Computed values

At the DFT (r2SCAN) level, ZrRe₂ in P6₃/mmc shows a volume of 17.4 Å³ per atom.

Experimentally, CdS (α (hexagonal), P63mc) has a formation enthalpy of -162 kJ/mol (298 K). At the HSE06+D3 level, cadmium sulphide in R-3m shows an energy of formation of -0.59 eV per atom.

At the rev-vdW-DF2 level, SnGe₂Te₃ in P3m1 shows a volume of 29.1 Å³ per atom.

According to r2SCAN+rVV10, Hf₂SnGeTe₆ in Cm has an exfoliation energy of 20.9 meV/Å².

According to DFT (r2SCAN), α-beryllium sulphate has a Fröhlich coupling α of the electrons of 1.63, a binding of the electrons' large polaron of 195.1 meV, a mean energy of the longitudinal polar phonons of 117 meV, an electronic permittivity behind the polarons of 2.34 and a static permittivity behind the polarons of 4.3.

At the r2SCAN+rVV10 level, TiGeTe in P4/nmm shows a density of 6.55 g/cm³, an energy above competing phases of 0 meV/atom, a cohesive energy of 4.46 eV/atom and a states at Fermi level of 0.28 per eV per atom.

According to r2SCAN+rVV10, HfSn₂S₆ in P-31m has a hole mass in the heaviest direction of 3.33 mₑ, a holes' distance to the next band at their edge of 0.35 eV, an electrons' least distance to the next band, among the states near their edge of 0.69 eV and a holes' least distance to the next band, among the states near their edge of 0.26 eV.

According to DFT (r2SCAN), Tl4OBr2 in P21/m has a hole mass in the lightest direction of 0.31 mₑ, a hole mass in the heaviest direction of 2.44 mₑ, a density-of-states mass of the holes of 0.79 mₑ, a holes' distance to the next band at their edge of 0.81 eV, a holes' least distance to the next band, among the states near their edge of 0.61 eV and a distance from the holes' edge to the other spin's of 0.00 eV.

According to a calculation of effective masses (r2SCAN on HSE06's structure, without spin-orbit coupling), BaNbO2N in Pma2 has a hole mass in the lightest direction of 0.19 mₑ, a hole mass in the heaviest direction of 17.7 mₑ, a holes' distance to the next band at their edge of 1.17 eV, an electrons' least distance to the next band, among the states near their edge of 0.16 eV, a holes' least distance to the next band, among the states near their edge of 1.03 eV and a mean mass of the heavier carrier in r2SCAN of 0.47 mₑ.

At the HSE06+D3 level, Cu₉Ga₁₃S₂₄ in P-4 shows an energy of formation of -0.74 eV per atom.

At the DFT (r2SCAN) level, BaRhGe in P4/nmm shows an energy of formation of -0.76 eV per atom.

At the isotropic Eliashberg theory in PBEsol level, Re2BeAl in P4mm shows a superconducting temperature by isotropic Eliashberg theory of 0.1 K.

At the perturbation theory (r2SCAN) level, KNaNb₂N₄ in I-4 (temperature: 300, bands: hse06, carriers: holes, doping: 19) shows an electronic permittivity, as AMSET was given it of 5.9.

Measurements on Nb3In (Pm-3n) find a volume of 18.64 Å³/atom (diffraction). At the DFT (r2SCAN) level, β-W-type Nb₃In shows a volume of 18.7 Å³ per atom.

According to rev-vdW-DF2, lithium thioantimonate in Pmn2₁ has a theoretical band gap of 2.05 eV.

At the r2SCAN+rVV10 with independent particles and HSE06's gap level, Ba2ZnO2I2 in C2/m (gap: HSE06, wavelength: 589, thickness: 500) shows a spread of the onset of absorption between polarisations of 0.21 eV, an absorption coefficient at 589 nm of 0.00 per μm, an electronic permittivity by independent particles of 4.04 and a Abbe number of 26.2.

At the hybrid DFT (HSE06) level, SmBiV2O8 in I4132 (remark: 4f levels left out) shows a theoretical least direct gap of 4.12 eV.

At the DFT (r2SCAN) level, Ba2YPaO6 in Fm-3m shows a density-of-states mass of the electrons of 42.20 mₑ, an electrons' distance to the next band at their edge of 0.53 eV, a density-of-states mass of the holes of 12.65 mₑ, a hole mass in the lightest direction of 1.07 mₑ, a hole mass in the heaviest direction of 1.07 mₑ and a holes' distance to the next band at their edge of 0.05 eV.

At the r2SCAN+rVV10 level, BaTm₂Se₄ in Pnma (remark: 4f moments left out) shows a net moment of 0.00 μB per atom.

According to r2SCAN+rVV10, BaGe₂F in P4/nmm has a density of 5.67 g/cm³, an energy above competing phases of 49 meV/atom, a cohesive energy of 4.58 eV/atom and a states at Fermi level of 0.15 per eV per atom.

According to DFT (r2SCAN), BaAcTl₂ in P4/mmm has a density of 8.66 g/cm³, an energy above competing phases of 13 meV/atom, a cohesive energy of 2.94 eV/atom and a states at Fermi level of 0.74 per eV per atom.

According to r2SCAN+U, Li₅CrF₇ in P1 (remark: the magnetic order is undecided) has a net moment of 0.31 μB per atom.

At the DFT (r2SCAN) level, LiTcO4 in Fd-3m shows an electronic permittivity of 2.87, a lowest optical vibration of 95 cm⁻¹, a highest vibration at Γ, with the longitudinal shift of 993 cm⁻¹ and a frequency of Li in step with its own copies of 316 cm⁻¹.

According to DFT (r2SCAN), CsVWO6 in C2 has an electronic permittivity of 5.06, a lowest optical vibration of -82 cm⁻¹, a highest vibration at Γ, with the longitudinal shift of 972 cm⁻¹, a largest principal refractive index of 2.34 and a largest principal Born charge of V of 10.47 e.